{"compound": "Ti4MoN5", "space_group": "R-3m", "system": "-3% uniaxial strain along [0001]", "method": "GGA-PBEsol", "volume [Å³/atom]": 9.3}
{"compound": "TiO2", "space_group": "Fd-3m", "system": "-2.4% biaxial strain in the (001) plane", "method": "MACE-MPA-0 (machine-learned potential)", "volume [Å³/atom]": 24.6, "expt.": "unstrained TiO2 (P42/mnm): volume 10.41 Å³/atom (diffraction)"}
{"compound": "CdHgS2", "space_group": "P-4m2", "method": "PBE+D3(BJ)", "volume [Å³/atom]": 25.7}
{"compound": "AlSb", "system": "biaxially strained by +3% in the (001) plane", "method": "PBE+D3", "volume [Å³/atom]": 30.7, "expt.": "unstrained AlSb (F-43m): volume 28.86 Å³/atom (diffraction)"}